First-principles data

tetragonal Mg2ScZn (P4mm) by HSEsol => theoretical bandgap 0.00 eV
tetragonal V7Rh (I4/mmm) by HSE06 => theoretical bandgap 0.00 eV
BaAuSn (Imm2), (100) surface, 9.9 Å film by MS0 => theoretical bandgap 0.00 eV
monoclinic Cd2Ge2As3P (C2) by PBEsol => theoretical bandgap 0.00 eV
(110) orthorhombic LiSb3O4Cl2 surface (Amm2), 3.7 Å film by HSE06 => theoretical bandgap 3.94 eV
α-GaN by rSCAN => theoretical bandgap 2.32 eV [experiment: band gap 3.42 eV (wurtzite, 300 K)]
åkermanite-type Sr2CuSi2O7 by r²SCAN0 => theoretical bandgap 5.35 eV
ZrPtSi (P63mc), (10-10) surface, 3.6 Å film by HSE12s => theoretical bandgap 0.00 eV
(100) orthorhombic Ca2MgAsSb surface (Cmc2_1), 6.6 Å film by MS0 => theoretical bandgap 0.59 eV
monoclinic Ba7Sb4O (C2/m) by HISS+SOC => theoretical bandgap 1.65 eV
(110) tetragonal Ti2Fe surface (I4/mmm), 10.4 Å film by LDA => theoretical bandgap 0.00 eV
Sr4MoWO8 (Cmmm) by TM => theoretical bandgap 0.00 eV
tetragonal RbKNaReO4 (I-4) by PBEsol => theoretical bandgap 1.67 eV
Ru4Ni3, (100) slab, about 8 Å thick ({221} on the underlying cubic axes), with Ir for the outermost Ru by HISS => theoretical bandgap 0.00 eV
(100) monoclinic In2S3 surface (P2_1/m), 12.4 Å film by LDA => theoretical bandgap 0.88 eV [experiment: bulk In2S3 (I41/amd): band gap 2.1 eV]
(100) tetragonal Mg2LaPd2 surface (I4/mmm), 6.2 Å film by HSE06 => theoretical bandgap 0.00 eV
(11-20) rhombohedral Sc4Ag2ZnGa surface (R-3m), 7.1 Å film by r2SCAN => theoretical bandgap 0.00 eV
orthorhombic Zr6AlCrO2 (Amm2) by r2SCAN => theoretical bandgap 0.00 eV
monoclinic Zr3Se4 (C2/m) by HSE06 => theoretical bandgap 0.00 eV
monoclinic IrRuRh3Pt2 (Cm) by HSE06 => theoretical bandgap 0.00 eV
(001) monoclinic IrAsTe surface (P2_1/c), 15.5 Å film by HSE06 => theoretical bandgap 0.77 eV
ScSe (P-6m2), (11-20) surface, 12.6 Å film by HSE06 => theoretical bandgap 0.00 eV
(001) tetragonal Ba2IrO4 surface (I4/mmm), 6.6 Å film by LDA => theoretical bandgap 0.00 eV [experiment: Ba2IrO4 (I4/mmm): band gap 0.11 eV (film, 295 K, optical absorption edge)]
(010) orthorhombic RbNa2Bi surface (Pmmn), 10.8 Å film by r²SCAN+rVV10 => theoretical bandgap 0.48 eV